Computed values

| crystal | symmetry | method | average volume per atom [Å^3/atom] | experiment |
|---|---|---|---|---|
| CeAgGe | P63mc | MACE-MPA-0 (machine-learned potential) | 22.8 | volume 22.98 Å³/atom (diffraction) |
| VZn3Ga3 | R-3m | r²SCAN | 15.5 | - |
| Sr2La2MgIn3 | R3m | r²SCAN | 32.4 | - |
| Sr2Pd | I4/mcm | r2SCAN+D3(BJ)-ATM | 33.0 | - |